Simulation summary

When the (010) surface of BaGaTaO5 (C2/c) (9.4 Å film) is calculated with PBEsol, the CBM depth below vacuum is 4.0 eV. When HfZr2SiC4 (P3m1) is calculated with LAK, the calculated band gap is 1.2 eV. We ran PBEsol on a (100)-oriented film of LaIrGeN (≈10-Å-thick layer with the outermost Ir substituted by Pd, indices in the ordered crystal's lattice basis) and found that its average nearest-neighbor distance is 2.117 Å, its thickness excluding van der Waals radii is 8.350 Å and its substituent–host NN distance in the slab is 2.368 Å. We ran r²SCAN on a neutral hafnium-site vacancy (VHf) (20-fold site) in Hf3Co7Ni2 (C2/m) (periodic cell with 36 atoms) and found that its mean outward NN displacement Δr around the defect is -0.024 Å and its max. displacement of host atoms is 0.145 Å. We ran PBEsol on a neutral oxygen interstitial (O_i) in RuTlTeO6 (P312) (periodic cell with 27 atoms) and found that its D(E) averaged from about 0.4 eV below to about 0.4 eV above EF is 0.376 states/eV per atom, its spin polarization ratio near the Fermi energy is -4.23 %, its cell spin magnetic moment is 3.133 Bohr magnetons and its max. atomic spin moment ms is 0.964 Bohr magnetons. We ran HSE06 on a sheet of CoBr2 (P-3m1) (1 layer) and found that its calculated band gap is 3.5 eV. Experiment gives CoBr2 (P-3m1) a band gap of 3.0 eV (film, 1 layer, scanning tunnelling spectroscopy). When neutral niobium on the molybdenum site (NbMo) (site 1 of 3) in NbMo11Al4 (I-42m) (periodic cell with 32 atoms) is calculated with r²SCAN, the D(E) averaged from about 0.4 eV below to about 0.4 eV above EF is 0.384 states/eV per atom. We ran LDA on a freestanding sheet of TlCuS (P4/nmm) (thickness 1 layer) and found that its CBM depth below vacuum is 3.0 eV. We ran sX-LDA on BeHgZnTe3 (Imm2) and found that its calculated band gap is 1.4 eV. We ran PBEsol+DMFT on trimanganese silicide (Pmmn) and found that its long-time d-shell moment in the paramagnet (maximum over sites) is 1.653 Bohr magnetons and its largest instantaneous d-electron local moment is 2.522 Bohr magnetons. We ran GAM on AuInSTe (Cm) (remark: doubtful: this method may have relaxed the cell to another structure than the given one) and found that its mean atomic volume is 33 Å^3/atom. When Mn substituting for Ge (site 2 of 3) in CaGeO3 wollastonite (P-1) (1 in 6) is calculated with WC, the calculated energy gap between occupied and unoccupied states is 0.712 eV. When the (110) surface plane of Ag2CdSiSe2Te2 (Fmm2) (thickness t = 15.1 Å) is calculated with HISS, the calculated band gap is 2.1 eV. When trivanadium tetrasulfide (P63/m) is calculated with LDA, the D(E) averaged from about 0.4 eV below to about 0.4 eV above EF is 0.601 states/eV per atom. When a neutral K vacancy in Cs5KBi2 (P-6m2) (32-atom cell, from the pure elements) is calculated with r²SCAN+D4, the formation energy E_f is 1.2 eV. When RhPt3Pd3 (R-3) is calculated with PBEsol, the D(E) averaged from about 0.4 eV below to about 0.4 eV above EF is 1.598 states/eV per atom. When ordered Mg0.2Zn0.8 (C2/m) is calculated with r²SCAN (remark: doubtful), the D(E) averaged from about 0.4 eV below to about 0.4 eV above EF is 0.287 states/eV per atom. We ran HSE06 on Hf substituting for Zr (next to 2 N and 2 O) in Zr8N3O2 (C2/m) (1 in 16) and found that its D(E) averaged from about 0.4 eV below to about 0.4 eV above EF is 0.361 states/eV per atom. When the (10-10) surface plane of Y6AlSb2 (P-62m) (thickness t = 14.1 Å) is calculated with HSEsol, the electron work function is 3.1 eV. When Cs2CaZn2SeS3 (Cm) is calculated with HSE06, the Voigt–Reuss–Hill shear modulus is 16.76 GPa, the VRH Young's modulus is 42.14 GPa, the E_mix (ref. Cs2CaZn2S4 and Cs2CaZn2Se4, both C2/m) is 0.232 meV/atom, the polycrystalline Poisson's ratio ν (Hill average) is 0.257, the polycrystalline P-wave velocity is 3.557 km s⁻¹ and the isotropic aggregate VS is 2.035 km s⁻¹. When Ga2Sc3InN6 (P1) is calculated with HSE06, the mean atomic volume is 14 Å^3/atom. We ran r²SCAN on a neutral silicon-site vacancy (VSi) (site 6 of 6) in SnSi6 (C2/m) (Sn-rich environment, 42 atoms per supercell) and found that its formation energy E_f is 2.3 eV. When substitutional zinc on the aluminum site (ZnAl) (next to 8 Al and 4 Mg) in MgAl2 (Fddd) (1 out of 16) is calculated with HSE06 (remark: doubtful: it includes the strain energy of another functional's geometry), the ΔE_sub is 0.0 eV. We ran PBEsol on the (100) surface plane of LaZnAl (Imm2) (thickness t = 4.6 Å) and found that its electron work function is 3.6 eV. When substitutional indium on the zinc site (InZn) (site 3 of 3) in Zn3Mo2O9 (P21/m) (1 out of 6) is calculated with TM, the calculated largest gap near EF is 2.809 eV and the calculated energy gap between occupied and unoccupied states is 0.000 eV. We ran vdW-DF-cx on Na substituting for Mg in Mg2C3 (Pnnm) (1 in 16) (remark: doubtful: the moment doesn't fit the electron count, so bands are partly filled on this k-mesh) and found that its cell spin magnetic moment is 0.681 Bohr magnetons and its max. atomic spin moment ms is 0.050 Bohr magnetons. We ran PET-OMat-S+D3(BJ) (machine-learned potential) on a neutral Mg-on-U antisite in Ba2MgUO6 (Fm-3m) (40-atom cell, from the pure elements) and found that its formation energy E_f is 11.6 eV. We ran MACE-MPA-0 (machine-learned potential) on VP4 (C2/m) and found that its lowest zone-centre optic mode frequency (negative when imaginary) is 177.9 cm⁻¹. When the (010) surface of Pb4SnS2Se3 (Cm) (8.5 Å film) is calculated with TM, the CBM depth below vacuum is 3.3 eV. When the (11-20) surface plane of BaInTeO6 (P312) (thickness t = 8.2 Å) is calculated with MS0 (remark: doubtful: it includes the strain energy of another functional's geometry), the E_surf is 1.0 J/m². We ran r²SCAN on substitutional sulfur on the oxygen site (SO) (site 2 of 2) in SrNi4O8 (R-3m) (1 out of 16) (remark: doubtful: the cells may differ in a second way, such as a distortion that only some of them made, so their differences needn't come from the stated change) and found that its D(E) averaged from about 0.4 eV below to about 0.4 eV above EF is 0.417 states/eV per atom, its spin polarization ratio near the Fermi energy is 67.76 %, its cell spin magnetic moment is 3.996 Bohr magnetons and its max. atomic spin moment ms is 1.417 Bohr magnetons. We ran PBEsol on the (100) surface plane of AgInBi (Immm) (thickness t = 4.2 Å) and found that its D(E) averaged from about 0.2 eV below to about 0.2 eV above EF is 0.632 states/eV per atom.